Calculated properties

formula, symmetry, case, experiment, functional, remark, result
AgSr8, I4/mmm, "(001) slab, 4.4 Å thick film", -, HISS, doubtful, density of states within about 0.2 eV of the Fermi level 1.005 states/eV per atom
Cd3Hg2ZnTe6, P1, "neutral Zn-on-Cd antisite (site 2 of 3), 36-atom cell, from the pure elements", -, optB88-vdW, doubtful: it includes the strain energy of another functional's geometry, formation energy -0.13 eV
Pd4Ru3FeSc8, I4/mmm, -, -, SevenNet-0 (machine-learned potential), -, bulk modulus 135 GPa
ordered Rb0.5Na0.5HgBr3, R-3, "(11-20) slab, 3.6 Å thick film", -, vdW-DF2, "doubtful: the cells may differ in a second way, such as a distortion that only some of them made, so their differences needn't come from the stated change", electron affinity 3.96 eV
Cd2MgSe3, Cm, -, -, LDA, -, computed widest gap near the Fermi level 0.838 eV; computed gap between filled and empty levels 0.838 eV
ordered InP0.5Sb0.5, I-42d, "(110) slab, 6.6 Å thick film", -, PBEsol, -, ionization potential 4.84 eV
PtPdAgB, R3m, "(11-20) surface, 4.6 Å film", -, PBEsol, -, work function 4.82 eV
Zn2Au2LaBa, P-3m1, "Ga on the Zn site, 25% Ga doping", -, LAK, -, density of states within about 0.4 eV of the Fermi level 0.686 states/eV per atom
Al5InCaBa4, P-6m2, "neutral missing Ba atom (14-fold site), 44 atoms per supercell, pure elements as reference", -, PBEsol, -, formation energy 1.87 eV
ordered PbSe0.5Te0.5, Pmn21, "(010) slab, 12.6 Å thick film", -, HSE06, doubtful: the cell's symmetry or starting geometry may have kept it from a lower structure, surface energy 0.14 J/m2
ordered W0.75Mo0.25Ru3, Pmm2, "neutral B interstitial, 32-atom supercell", -, r2SCAN+SOC, -, density of states within about 0.4 eV of the Fermi level 0.844 states/eV per atom
Ir7Sc4Ge6, Im-3m, "W on the Sc site, 1 out of 8", -, PBEsol, -, substitution energy 3.93 eV
MgB7, C2/m, "Sb on the Mg site (12-fold site), 1 out of 8", -, LDA, doubtful: it includes the strain energy of another functional's geometry, substitution energy 6.64 eV
TaNbMo2Co10Al2, Imm2, -, -, SevenNet-l3i5 (machine-learned potential), -, highest zone-centre vibration of the computed cell 347.7 cm⁻¹; energy of mixing from TaMoCo5Al and NbMoCo5Al in the Amm2 structure 0.749 meV/atom
Au, R-3m, "(0001) surface, 4.8 Å film", Au (Fm-3m): mean surface energy 1.4 J/m² (solid-vapor), rev-vdW-DF2, doubtful: it includes the strain energy of another functional's geometry, surface energy 1.04 J/m2
Sc3SbSe2, C2/c, "S substituting for Se (site 1 of 2), 1 in 12", -, optB88-vdW, doubtful: it includes the strain energy of another functional's geometry, substitution energy -0.82 eV
Mg2Cd2STe3, Cm, -, -, PET-OMAD-S+D3(BJ) (machine-learned potential), without LO-TO splitting, highest zone-center phonon 318 cm-1
InTi3N, C2/m, "(010) slab, 4.1 Å thick film", -, vdW-DF-cx, -, computed band gap 0.00 eV
Al4Ga2N5As, Cm, "S on the N site (site 2 of 5), 1 out of 10", -, MACE-MPA-0 (machine-learned potential), -, substitution energy 0.43 eV
CuZn3MnZr, R3m, -, -, HSEsol, -, computed band gap 0.00 eV
V2Zn3O8, Cmce, -, "a = 6.114, b = 11.53, c = 8.301 Å (powder X-ray diffraction, on the paper's own axes)", HSE06, -, lattice constant a 6.102 Å; lattice constant b 11.55 Å; lattice constant c 8.256 Å
Cu2SiTe3, Imm2, "(100) slab, 8.4 Å thick film", -, r2SCAN+SOC, doubtful: it includes the strain energy of another functional's geometry, surface energy 0.30 J/m2
SnZr4S8, R-3m, "Bi on the Zr site (site 1 of 2), 1 out of 8", -, r²SCAN, -, substitution energy 4.02 eV
TlKSe2, I4/mcm, "(100) slab, 12.0 Å thick film", -, WC, doubtful: it includes the strain energy of another functional's geometry, surface energy 0.22 J/m2
BiOsSe, P21/c, "(010) slab, 12.8 Å thick film", -, HSE06, -, surface energy 1.04 J/m2
Al2Zr6P, P-62m, "(10-10) slab, 13.0 Å thick film", -, HSE06, -, density of states within about 0.2 eV of the Fermi level 0.696 states/eV per atom
ordered PtS0.5Se1.5, -, "Al on the Pt site (next to 6 Se) in a sheet, 1 out of 12", -, EV93, -, computed widest gap near the Fermi level 1.309 eV; computed gap between filled and empty levels 0.000 eV
Sc7NaC6, P21, large pair separation, -, HSE06, doubtful: it includes the strain energy of another functional's geometry, interaction energy of the pair (negative for attraction) 0.329 eV
CrMoTa4, P4/mmm, "(110) slab, 11.2 Å thick film", -, HSE03, -, density of states within about 0.2 eV of the Fermi level 0.666 states/eV per atom
paolovite (SnPd2), -, -, -, r2SCAN-L, -, density of states within about 0.4 eV of the Fermi level 0.351 states/eV per atom
Lu2Ir2O7, Fd-3m, "neutral O vacancy (next to 2 Ir), 44-atom cell", -, BLYP, -, density of states within about 0.4 eV of the Fermi level 0.501 states/eV per atom
Be2H3BO5, P1, "two-dimensional crystal, layer count 1", -, r2SCAN+D3(BJ), doubtful, ionization potential 4.56 eV